Calculated properties

Compound & Space group & Case & lab value & Method & Remark & Top optical phonon [cm⁻¹] \\
\hline
CsAuF6 & R-3m & +0.5% (0001) biaxial strain & unstrained CsAuF6 (R-3): highest zone-centre phonon 640 cm⁻¹ (powder, infrared absorption) & PBE0-1/3+SOC & without LO-TO splitting & 656 \\
InAl3P2As2 & P-4m2 & ε_[110] = +1%, uniaxial & - & DFT (PBEsol) & without LO-TO splitting & 415 \\
CaGa2S2Se2 & Cccm & - & - & HSE12 & without LO-TO splitting & 392 \\
alpha-Bi2Te3 & - & at 3 gigapascals & Bi2Te3 (R-3m) at ambient pressure: highest zone-centre phonon 134 cm⁻¹ (single crystal, 298 K, A1g Raman mode, bulk, Raman spectroscopy) & r2SCAN+D3(BJ) & without LO-TO splitting & 152 \\
Cs3RbNa2Sb2 & P3m1 & - & - & HSE06 hybrid DFT & without LO-TO splitting & 131 \\
Fr2Ag3I2Br3 & C2/m & - & - & r2SCAN meta-GGA & without LO-TO splitting & 145 \\
As2ZrO5 & Cmc21 & - & - & DFT (PBEsol) & without LO-TO splitting & 799 \\
InGa2P3 & Cmc21 & +1.2% biaxial strain in the (100) plane & - & DFT (PBEsol) & without LO-TO splitting & 369 \\
rock-salt ScS & Fm-3m & +3.6% uniaxial deformation along [110], cell otherwise fixed & - & PET-OMat-S (machine-learned potential) & without LO-TO splitting & 307 \\
Lu5YO9 & P31m & - & - & DFT (PBEsol) & without LO-TO splitting & 583 \\
MgZnIn & F-43m & - & - & DFT-LDA & without LO-TO splitting & 213 \\
CdZn3S4 & Amm2 & in the MgZn3S4 lattice & - & DFT (PBEsol) & without LO-TO splitting & 343 \\
Ba2HgP2 & I4/mmm & - & - & r2SCAN meta-GGA & without LO-TO splitting & 338 \\
Hg2Zn4S3Se3 & P3m1 & +2% uniaxial deformation along [0001], cell otherwise fixed & - & DFT (PBEsol) & without LO-TO splitting & 315 \\
PtAl4 & R-3m & - & - & PET-OMat-S (machine-learned potential) & without LO-TO splitting & 371 \\
Ru2AlSi2 & P-3m1 & - & - & DFT (PBEsol) & without LO-TO splitting & 387 \\